WC run on Fe3Sn intermetallic (Fm-3m) (remark: doubtful: it includes the strain energy of another functional's geometry) finished: ΔE_f = 0.05 eV per atom
DFT (PBE) run on As2BiCl2V (Pm) finished: magnetization M = 0.31 μB per atom
Tersoff (force field) run on Ge3Si (P-6m2), -3% uniaxial strain along [0001] finished: energy difference ΔE with respect to the unstrained lattice = 10.30 meV per atom, axial stress under uniaxial loading (tensile positive) = -4.975 GPa
DFT (PBEsol) run on WTaSi4 (tungsten tantalum silicide) (Cmmm) finished: electronic DOS in a window of about ±0.2 eV centered on the Fermi energy = 0.235 states/eV per atom
DFT (PBEsol) run on LaYSc2O6 (lanthanum yttrium scandium oxide) (I-42m), +1.5% biaxial strain in the (110) plane finished: strain component in the direction normal to (110) = -1.213 %
DFT (PBE) run on AsBiNbTa (Imm2) finished: mass density = 11.35 g/cm³, average nearest-neighbor distance ⟨d_NN⟩ = 2.695 Å, lattice parameter a = 3.620 Å, cell parameter along the b axis = 3.653 Å, unit-cell parameter c = 12.34 Å, average distance from the Bi site to its 6 nearest neighbors = 2.864 Å
DFT (PBEsol) run on Cr3Si (chromium silicide) (Fm-3m) finished: ΔE_f = -0.20 eV per atom [measured: Cr3Si (Pm-3n): formation enthalpy -30 kcal/mol (298 K)]
DFT (PBEsol) run on anatase HfO2 (I41/amd) finished: volume = 13.7 Å³ per atom [measured: HfO2 (P21/c): volume 11.53 Å³/atom (diffraction)]
DFT (PBE) run on NbSe2 (niobium selenide), two-dimensional (2D) nanosheet, -2.4% biaxial strain in its plane finished: lowest optical-branch frequency at the BZ center (negative for an imaginary mode) = 128.8 1/cm
GLLB-SC run on Ga5AlP6 (gallium aluminum phosphide) (Cm), +2% biaxial strain in the (001) plane, other dimensions held finished: m_e* = 0.19 m_0
Stillinger-Weber (force field) run on Hg2Cd2SeSTe2 (Pmm2), +1% biaxial strain in the (001) plane, other dimensions held finished: energy difference ΔE with respect to the unstrained lattice = 1.934 meV per atom, average of the two in-plane principal stresses (tension taken as positive) = 1.019 GPa
DFT (PBE) run on WMoN2 (tungsten molybdenum nitride) (P63/mmc), -0.75% biaxial strain in the (0001) plane finished: lattice parameter a = 2.833 Å, unit-cell parameter c = 11.57 Å, mass density = 12.71 g/cm³, average nearest-neighbor distance ⟨d_NN⟩ = 2.172 Å, d_min(N–first shell) = 2.159 Å, longest N–neighbour distance in the first coordination sphere = 2.209 Å
DFT (PBE) run on rock-salt BrCs (Fm-3m) finished: volume = 50.4 Å³ per atom
DFT (PBE) run on TaNb3N4 (Pmm2), at 1.5 GPa (remark: doubtful) finished: harmonic average of the effective mass of holes over crystal directions = 0.854 m_0
DFT (PBEsol) run on MnFe2PdB2 (manganese iron palladium boride) (Cmm2), on the lattice of MnFe2CoB2 finished: magnetization M = 0.67 μB per atom
SCAN run on NiI2 (nickel iodide), two-dimensional (2D) nanosheet (remark: not the ground state) finished: conduction band minimum below the vacuum level = 4.38 eV
DFT (LDA) run on ZrSnSe4, sheet, +1.6% biaxial strain in its plane finished: electronic DOS in a window of about ±0.2 eV centered on the Fermi energy = 0.214 states/eV per atom, energy difference ΔE with respect to the unstrained lattice = 4.629 meV per atom, mean normal membrane stress (tension positive) = 1.132 N/m
MACE-MPA-0 (machine-learned potential) run on FePtNi2 intermetallic (Fm-3m) finished: ΔE_f = -0.04 eV per atom
EAM (force field) run on B2 WMo (Pm-3m), -4.5% uniaxial strain along [111], other dimensions held finished: lowest optical-branch frequency at the BZ center (negative for an imaginary mode) = 198.9 1/cm
EAM (force field) run on NiFe intermetallic (Pm-3m) finished: volume = 11.6 Å³ per atom [measured: NiFe (P4/mmm): volume 11.49 Å³/atom (diffraction)]
PET-MAD-S 1.6 (machine-learned potential) run on ScYAl2N4 (P2/m), on the lattice of ScInAl2N4 finished: bulk modulus B_0 = 252 GPa
AM05 run on O5SbTa (Pm) finished: computed bandgap = 1.03 eV
DFT (r2SCAN) run on T1-phase NaNbO3 (Cmcm) finished: volume = 11.8 Å³ per atom [measured: NaNbO3 (Pbcm): volume 11.88 Å³/atom (diffraction)]
AM05 run on CuNiSeTe (R3m), at 12 GPa finished: volume = 15.6 Å³ per atom
DFT (LDA) run on Zn3InAlO6 (zinc indium aluminum oxide) (R3m) finished: volume = 11.2 Å³ per atom
PET-OMat-S (machine-learned potential) run on Cr3Re (P4/mmm) finished: bulk modulus B_0 = 252 GPa
DFT (LDA) run on Ga2Ge3Te6 (R3m), +2% biaxial strain in the (0001) plane finished: electronic DOS in a window of about ±0.4 eV centered on the Fermi energy = 0.342 states/eV per atom
DFT (PBE) run on GeO4Sn (Pmn21) finished: m_e* = 0.17 m_0
DFT (PBE) run on Hg5S7SeZn3 (P3m1) finished: lattice parameter a = 4.098 Å, unit-cell parameter c = 27.27 Å, mass density = 6.292 g/cm³, average nearest-neighbor distance ⟨d_NN⟩ = 2.487 Å, d_min(S–first shell) = 2.349 Å, longest S–neighbour distance in the first coordination sphere = 2.582 Å
PET-OMAD-S (machine-learned potential) run on C2HfN2Zr3 (Cm), -4.5% biaxial strain in the (001) plane, other dimensions held finished: energy difference ΔE with respect to the unstrained lattice = 100.3 meV per atom, average of the two in-plane principal stresses (tension taken as positive) = -33.07 GPa
DFT (PBE) run on Al2NP (P3m1) finished: volume = 15.3 Å³ per atom
DFT (PBE) run on MgCu2ZnO4 (magnesium copper zinc oxide) (P3m1) finished: electronic DOS in a window of about ±0.2 eV centered on the Fermi energy = 0.755 states/eV per atom